PET-OMAD-S+D3(BJ) (machine-learned potential) gives lead substituting for bismuth in GeBiTe3 (P-31m) (1 out of 6) a substitution energy of 0.04 eV.

HSE06+D3(BJ) gives a sheet of PbMn2Br6 (C2/m) (1 layer thick) a computed band gap of 4.16 eV.

HSEsol predicts that VSnS4(110) (Imma) (film 7.4 angstroms in thickness) (remark: doubtful) has a work function of 5.88 eV.

r2SCAN predicts that SrMgAu2Ge2(11-20) (P-3m1) (film 6.6 angstroms in thickness) has a density of states within about 0.2 eV of the Fermi level of 0.475 states/eV per atom.

r2SCAN predicts that Al substituting for Ga (site 1 of 3) in Sr2Pd3AuGa4 (P-4m2) (1 in 16) has a substitution energy of -0.06 eV.

PET-OMAD-S (machine-learned potential) gives GaSn7Si6Ge10 (P1) (intermediate pair) an interaction energy of the pair (negative for attraction) of 0.157 eV.

r2SCAN predicts that Si substituting for Ga (site 3 of 3) in Ga3Al5P4As4 (P1) (1 in 6) (remark: doubtful) has a substitution energy of 1.66 eV.

Experiment gives CuRh2O4 (tetragonally distorted spinel, I41/amd) an ordered moment of 0.56 μB (powder, for Cu, 4 K, neutron scattering). HSE06 gives cubic CuRh2O4 a density of states within about 0.4 eV of the Fermi level of 0.037 states/eV per atom, a spin polarisation near the Fermi level of -46.30 % and a largest spin moment on one atom of 0.741 μB.

PBEsol predicts that Ca4Cu3AgTe4F4 (I-42m) has an energy of mixing from CaCuTeF and CaAgTeF in the P4/nmm structure of 10.65 meV/atom.

LDA predicts that Au2Cu(001) (I4/mmm) (film 22.9 angstroms in thickness) (remark: doubtful) has a density of states within about 0.2 eV of the Fermi level of 0.263 states/eV per atom.

PET-OMat-S (machine-learned potential) predicts that rhenium substituting for indium (site 2 of 2) in gamma-indium monoselenide (1 out of 14) (remark: doubtful: it includes the strain energy of another functional's geometry) has a substitution energy of 3.79 eV.

SG4 gives a sheet of Mo3S2Se3Te (Cm) (1 layer thick) (remark: doubtful: it includes the strain energy of another functional's geometry) a formation energy of -0.71 eV/atom.

optB86b-vdW gives SrCaZr2N4 (Imma) (remark: doubtful: it includes the strain energy of another functional's geometry) an energy of mixing from CaZrN2 and SrZrN2 in the Imma structure of 62.48 meV/atom.

PBEsol gives MnOF2(010) (P2_1/c) (film 9.8 angstroms in thickness) a net magnetic moment of 1.00 μB/atom.

v2-sregTM predicts that Ca3PtGa3Sn2(10-10) (P-62m) (film 18.7 angstroms in thickness) has a computed band gap of 0.00 eV.

r2SCAN gives gallium substituting for cobalt in CoPtF6 (R-3) (1 out of 4) a net spin moment of the cell of 8 μB and a largest spin moment on one atom of 2.710 μB.